tetragonal Al2IrO6 (space group P42/mnm, no. 136) by r2SCAN → formation energy per atom -2.15 eV per atom
wurtzite-derived orthorhombic ZnSnN2 (space group Pna21, no. 33) by r2SCAN+rVV10 → magnetic moment per atom 0.00 Bohr magnetons per atom
Sr3Y4O9 (space group R32) by r2SCAN+rVV10 → calculated density 4.95 g/cm^3, energy relative to competing phases 91 meV/atom, energy of cohesion 6.57 eV per atom
monoclinic P4O7Se(0 1 0) slab (space group P21/c, no. 14) by r2SCAN+rVV10 → surface energy γ 0.11 J/m^2
monoclinic Sr3SnCl8 (space group Pm, no. 6) by r2SCAN+rVV10 → V/N 25.3 Å³/atom
hexagonal Ti10Si3As3 (space group P-62m, no. 189) by r2SCAN → V/N 15.5 Å³/atom
Ba3Ga4O9 (space group P-1), (100) surface by r2SCAN → ionisation energy 4.76 eV
wolframite-type MgMoO4(0 1 0) slab by r2SCAN → ionisation energy 7.18 eV
rhombohedral Cr2S3 by r2SCAN (remark: the magnetic order is undecided) → magnetic moment per atom 0.00 Bohr magnetons per atom
monoclinic BeSiAsP (space group Cc, no. 9) by HSE06 → calculated direct band gap 1.69 eV, calculated band gap in the presence of spin-orbit coupling 1.64 eV
tetragonal FeBi2 (space group I4/mcm, no. 140) by r2SCAN → magnetic moment per atom 0.00 Bohr magnetons per atom
cubic BP by r2SCAN+rVV10 → formation energy per atom -0.49 eV per atom; vs experiment: formation enthalpy = -115.5 kJ/mol (cubic, 298 K)
rhombohedral Ni5O8 (space group R-3m, no. 166) by HSE06 → site magnetic moment (max.) 1.70 μ_B, magnetisation μ_0M 0.00 T, ferromagnetic stabilization energy relative to the lowest competing magnetic order -92 meV per magnetic atom
tetragonal Sr3AlO4F (space group I4/mcm, no. 140) by HSE06 → calculated direct band gap 6.30 eV
cubic CoBe (space group Pm-3m, no. 221) by r2SCAN → shear elastic modulus 120 GPa, elastic modulus (E) 302 GPa
rhombohedral Na2Mg3F8 (space group R-3m, no. 166) by r2SCAN → magnetic moment per atom 0.00 Bohr magnetons per atom
trigonal LiBF4 (space group P3121, no. 152) by r2SCAN → shear elastic modulus 6 GPa, elastic modulus (E) 16 GPa
rhombohedral Mg4Pt2Ag (space group R-3m, no. 166) by r2SCAN → formation energy per atom -0.64 eV per atom
hexagonal Y(OH)3 (space group P63/m), (11-20) surface by r2SCAN+rVV10 → surface energy γ 0.59 J/m^2
Ga2Hf5N3 (space group R-3m), (01-15) surface by r2SCAN → surface energy γ 1.74 J/m^2
tetragonal Hf2ZrN4 (space group I-42d, no. 122) by derived from r2SCAN and from the RPA on formation and cohesion (on r2SCAN's orbitals) → RPA–DFT formation energy discrepancy 0.113 eV per atom
orthorhombic Mn8Al (space group Fmmm, no. 69) by r2SCAN → formation energy per atom -0.05 eV per atom
orthorhombic LaIn5 (space group Cmmm, no. 65) by r2SCAN → bulk modulus B 51 GPa
cubic CsSnCl3 (space group Pm-3m), (110) surface by r2SCAN+rVV10 → ionisation energy 5.05 eV; vs experiment: CsSnCl3 (Pm-3m): ionisation energy = 6.44 eV (film, UPS aligned with DFT DOS)